Computed values

RbPO₃ (P2₁/c) | r2SCAN+rVV10 | average volume per atom: 16.1 Å^3/atom [experiment: volume 16.50 Å³/atom (diffraction)]
Zr₂RuSi₂ (C2/m) | DFT (r2SCAN) | average volume per atom: 16.9 Å^3/atom
AgZnInTe₃ (I4̄2d) | r2SCAN+rVV10 | average volume per atom: 31.6 Å^3/atom
antiperovskite Ti₃InC (Pm3̄m) | DFT (r2SCAN) | average volume per atom: 15.2 Å^3/atom
Sc₃Mg₂Tc (Cmmm) | revTPSS | average volume per atom: 20.9 Å^3/atom
Ta₅Se₂ (I4/mmm) | rev-vdW-DF2 | average volume per atom: 18.8 Å^3/atom
InBi (F4̄3m) | DFT (PBEsol) | average volume per atom: 37.9 Å^3/atom [experiment: InBi (P4/nmm): volume 29.88 Å³/atom (diffraction)]
Rb₂Nb₃Cl₉ (C2/m) | r2SCAN+rVV10 | average volume per atom: 26.1 Å^3/atom